hexagonal Zr$_6$Bi$_2$P (P$\bar{6}$2m, hexagonal) / PBEsol with spin–orbit coupling / λ$_e$-ph: 0.63 / percentage of the electron-phonon coupling constant λ from the three lowest branches: 22 % / superconducting transition temperature: 2.8 K / anisotropic superconducting transition temperature: 2.9 K / T$_c$^McMillan: 3.1 K / superconducting transition temperature from the Allen–Dynes formula: 3.2 K
tetragonal Ca$_2$Pt$_4$P$_3$ (I$\bar{4}$m2, tetragonal) / PBEsol with spin–orbit coupling / λ$_e$-ph: 4.24 / percentage of the electron-phonon coupling constant λ from the three lowest branches: 86 % / superconducting transition temperature: 12 K / anisotropic superconducting transition temperature: 13 K / T$_c$^McMillan: 7.1 K / superconducting transition temperature from the Allen–Dynes formula: 12 K
orthorhombic ScTeS (Cmcm, orthorhombic) / PBEsol with spin–orbit coupling / λ$_e$-ph: 0.32 / percentage of the electron-phonon coupling constant λ from the three lowest branches: 32 % / superconducting transition temperature: 0.00 K / anisotropic superconducting transition temperature: 0.00 K / phonon-enhanced Sommerfeld coefficient: 3.0 mJ/(K² mol of formula units) / N_↑(E$_F$) + N_↓(E$_F$): 0.32 per eV per atom
hexagonal DyCdGa (P$\bar{6}$2m, hexagonal) / r²SCAN / λ$_e$-ph: 0.10 / percentage of the electron-phonon coupling constant λ from the three lowest branches: 14 % / superconducting transition temperature neglecting 4f magnetic moments: 0.00 K / superconducting critical temperature T$_c$ in anisotropic theory with 4f magnetism ignored: 0.00 K / phonon-enhanced Sommerfeld coefficient: 0.93 mJ/(K² mol of formula units) / N_↑(E$_F$) + N_↓(E$_F$): 0.12 per eV per atom
rhombohedral TmAu$_3$Al$_7$ (R$\bar{3}$c, rhombohedral) / r²SCAN / λ$_e$-ph: 0.22 / percentage of the electron-phonon coupling constant λ from the three lowest branches: 11 % / superconducting transition temperature neglecting 4f magnetic moments: 0.00 K / superconducting critical temperature T$_c$ in anisotropic theory with 4f magnetism ignored: 0.00 K / phonon-enhanced Sommerfeld coefficient: 5.9 mJ/(K² mol of formula units) / N_↑(E$_F$) + N_↓(E$_F$): 0.19 per eV per atom
rocksalt PaAs / PBEsol with spin–orbit coupling / λ$_e$-ph: 0.09 / percentage of the electron-phonon coupling constant λ from the three lowest branches: 81 % / superconducting transition temperature: 0.00 K / anisotropic superconducting transition temperature: 0.00 K / phonon-enhanced Sommerfeld coefficient: 7.3 mJ/(K² mol of formula units) / N_↑(E$_F$) + N_↓(E$_F$): 1.43 per eV per atom
trigonal Sn$_2$Se$_3$ (tin sesquiselenide) (P$\bar{3}$m1, trigonal) / PBEsol with spin–orbit coupling / λ$_e$-ph: 0.72 / percentage of the electron-phonon coupling constant λ from the three lowest branches: 42 % / superconducting transition temperature: 2.7 K / anisotropic superconducting transition temperature: 3.0 K / T$_c$^McMillan: 3.0 K / superconducting transition temperature from the Allen–Dynes formula: 3.1 K
cubic ThMg$_2$ (Fd$\bar{3}$m, cubic) / r²SCAN / λ$_e$-ph: 0.66 / percentage of the electron-phonon coupling constant λ from the three lowest branches: 54 % / superconducting transition temperature: 1.7 K / anisotropic superconducting transition temperature: 1.8 K / T$_c$^McMillan: 1.8 K / superconducting transition temperature from the Allen–Dynes formula: 1.9 K
cubic SrBe$_{13}$ (Fm$\bar{3}$c, cubic) / r²SCAN / λ$_e$-ph: 0.18 / percentage of the electron-phonon coupling constant λ from the three lowest branches: 4 % / superconducting transition temperature: 0.00 K / anisotropic superconducting transition temperature: 0.00 K / phonon-enhanced Sommerfeld coefficient: 3.9 mJ/(K² mol of formula units) / N_↑(E$_F$) + N_↓(E$_F$): 0.10 per eV per atom
tetragonal GdMnSi (P4/nmm, tetragonal) / PBEsol / λ$_{ep}$ (minority spin): 0.38 / electron–phonon transport coupling constant λ$_{tr}$ for minority-spin carriers: 0.39
orthorhombic Ba$_3$Pd$_2$Zn$_2$ (Immm, orthorhombic) / r²SCAN / λ$_e$-ph: 0.49 / percentage of the electron-phonon coupling constant λ from the three lowest branches: 28 % / superconducting transition temperature: 0.51 K / anisotropic superconducting transition temperature: 0.53 K / T$_c$^McMillan: 0.58 K / superconducting transition temperature from the Allen–Dynes formula: 0.59 K
tetragonal MnCo$_4$Ge$_6$ (I$\bar{4}$2m, tetragonal) / PBEsol / λ$_{ep}$ (minority spin): 0.69 / electron–phonon transport coupling constant λ$_{tr}$ for minority-spin carriers: 0.68
L12 TiPt$_3$ / r²SCAN / λ$_e$-ph: 0.10 / percentage of the electron-phonon coupling constant λ from the three lowest branches: 30 % / superconducting transition temperature: 0.00 K / anisotropic superconducting transition temperature: 0.00 K / phonon-enhanced Sommerfeld coefficient: 2.7 mJ/(K² mol of formula units) / N_↑(E$_F$) + N_↓(E$_F$): 0.26 per eV per atom
orthorhombic Pd$_3$Te$_2$ (Cmcm, orthorhombic) / r²SCAN / λ$_e$-ph: 0.74 / percentage of the electron-phonon coupling constant λ from the three lowest branches: 26 % / superconducting transition temperature: 2.9 K / anisotropic superconducting transition temperature: 3.1 K / T$_c$^McMillan: 3.1 K / superconducting transition temperature from the Allen–Dynes formula: 3.3 K
PdTeI (P42/mmc) / PBEsol with spin–orbit coupling / λ$_e$-ph: 0.47 / percentage of the electron-phonon coupling constant λ from the three lowest branches: 11 % / superconducting transition temperature: 0.41 K / anisotropic superconducting transition temperature: 0.45 K / T$_c$^McMillan: 0.48 K / superconducting transition temperature from the Allen–Dynes formula: 0.49 K
hexagonal Zr$_4$InSnC$_2$ (P$\bar{6}$m2, hexagonal) / r²SCAN / λ$_e$-ph: 0.28 / percentage of the electron-phonon coupling constant λ from the three lowest branches: 25 % / superconducting transition temperature: 0.00 K / anisotropic superconducting transition temperature: 0.00 K / phonon-enhanced Sommerfeld coefficient: 7.6 mJ/(K² mol of formula units) / N_↑(E$_F$) + N_↓(E$_F$): 0.31 per eV per atom
tetragonal BaZnIn$_2$Sn (I4mm, tetragonal) / r²SCAN / λ$_e$-ph: 0.30 / percentage of the electron-phonon coupling constant λ from the three lowest branches: 33 % / superconducting transition temperature: 0.00 K / anisotropic superconducting transition temperature: 0.00 K / phonon-enhanced Sommerfeld coefficient: 3.2 mJ/(K² mol of formula units) / N_↑(E$_F$) + N_↓(E$_F$): 0.21 per eV per atom
tetragonal Ba$_2$TaO$_4$ (I4/mmm, tetragonal) / r²SCAN / λ$_e$-ph: 0.37 / percentage of the electron-phonon coupling constant λ from the three lowest branches: 13 % / superconducting transition temperature: 0.20 K / anisotropic superconducting transition temperature: 0.26 K / T$_c$^McMillan: 0.25 K / superconducting transition temperature from the Allen–Dynes formula: 0.25 K
tetragonal HfRh$_4$Zn$_2$Al (P4/mmm, tetragonal) / PBEsol with spin–orbit coupling / λ$_e$-ph: 0.11 / percentage of the electron-phonon coupling constant λ from the three lowest branches: 28 % / superconducting transition temperature: 0.00 K / anisotropic superconducting transition temperature: 0.00 K / phonon-enhanced Sommerfeld coefficient: 5.1 mJ/(K² mol of formula units) / N_↑(E$_F$) + N_↓(E$_F$): 0.24 per eV per atom
hexagonal SrLaPd$_4$In$_2$ (P$\bar{6}$m2, hexagonal) / r²SCAN / λ$_e$-ph: 0.34 / percentage of the electron-phonon coupling constant λ from the three lowest branches: 33 % / superconducting transition temperature: 0.00 K / anisotropic superconducting transition temperature: 0.00 K / phonon-enhanced Sommerfeld coefficient: 11 mJ/(K² mol of formula units) / N_↑(E$_F$) + N_↓(E$_F$): 0.45 per eV per atom
hexagonal YHg$_3$ (P6$_3$/mmc, hexagonal) / r²SCAN / λ$_e$-ph: 0.60 / percentage of the electron-phonon coupling constant λ from the three lowest branches: 24 % / superconducting transition temperature: 1.1 K / anisotropic superconducting transition temperature: 1.1 K / T$_c$^McMillan: 1.2 K / superconducting transition temperature from the Allen–Dynes formula: 1.2 K [experiment: superconducting temperature 1 K (give or take 0.1, from the specific heat, on single crystals)]
hexagonal Zr$_5$GeSb$_3$ (P6$_3$/mcm, hexagonal) / PBEsol with spin–orbit coupling / λ$_e$-ph: 0.37 / percentage of the electron-phonon coupling constant λ from the three lowest branches: 7 % / superconducting transition temperature: 0.17 K / anisotropic superconducting transition temperature: 0.22 K / T$_c$^McMillan: 0.19 K / superconducting transition temperature from the Allen–Dynes formula: 0.19 K
Rh5Zn4Ga (P4/mmm) / r²SCAN / λ$_e$-ph: 0.16 / percentage of the electron-phonon coupling constant λ from the three lowest branches: 28 % / superconducting transition temperature: 0.00 K / anisotropic superconducting transition temperature: 0.00 K / phonon-enhanced Sommerfeld coefficient: 10 mJ/(K² mol of formula units) / N_↑(E$_F$) + N_↓(E$_F$): 0.38 per eV per atom
β-zirconium monosilicide / r²SCAN / λ$_e$-ph: 0.17 / percentage of the electron-phonon coupling constant λ from the three lowest branches: 33 % / superconducting transition temperature: 0.00 K / anisotropic superconducting transition temperature: 0.00 K / phonon-enhanced Sommerfeld coefficient: 1.3 mJ/(K² mol of formula units) / N_↑(E$_F$) + N_↓(E$_F$): 0.24 per eV per atom